At the DFT-PBEsol level, TiPd7 in Fm-3m (+3% biaxial strain in the (001) plane, other dimensions held) (remark: without LO-TO splitting) shows a maximum zone-center phonon frequency (no LO-TO splitting) of 210 cm^-1. According to LC-ωPBE, Ge2Sn3 in R3m (+4.5% biaxial strain in the (0001) plane, other dimensions held) has a computed E$_g$ of 3.0 eV. According to MACE-MPA-0 (machine-learned potential), IrCuAl2 in P-6m2 (remark: without LO-TO splitting) has a maximum zone-center phonon frequency (no LO-TO splitting) of 307 cm^-1. According to DFT-HSE06, Ag1 Pt2 Zr1 in P4/mmm has an electronic density of states near the Fermi level (within about 0.2 eV) of 0.221 states/eV per atom and a ⟨v$_F$⟩ of 8.323 10⁵ m/s. According to MACE-MPA-0 (machine-learned potential), Al1 Cr1 Mn1 W1 in F$\bar{4}$3m has an E$_f$ of -0.1 eV per atom. At the DFT-PBEsol level, Co1 Nb1 Si1 in F$\bar{4}$3m shows an E$_f$ of -0.7 eV per atom. According to DFT-r2SCAN, Pd1 Ta8 in I4/mmm has an average volume per atom of 18 Å3/atom. At the BEEF-vdW level, Au4 Ti1 in I4/m shows an electronic density of states near the Fermi level (within about 0.4 eV) of 0.841 states/eV per atom. At the DFT-HSE06 level, Br1 Cl1 H2 Na4 O2 in Pm (uniaxial [010] strain of -2%) shows a computed E$_g$^dir of 4.761 eV, an E$_{strain}$ of 1.227 meV atom⁻¹ and a uniaxial stress (tension positive) of -1.229 GPa. According to DFT-PBEsol, Ag1 Au1 Li2 S4 Zr1 in I222 has a m$_e$* of 0.36 m_0. According to DD-r²SCANH+SOC, Sn2Nb2O7 in C2/m has a computed E$_g$ of 2.9 eV. As measured, Sn2Nb2O7 (Fd-3m) has a band gap of 2.3 eV (powder, diffuse reflectance absorption edge). At the PET-MAD-S 1.6 (machine-learned potential) level, Al1 B1 Ga2 P4 in P3m1 (+3% (10$\bar{1}$0) biaxial strain) shows a lowest q = 0 optical phonon frequency ν$_{opt}$ (minus sign if imaginary) of 78.81 cm^-1.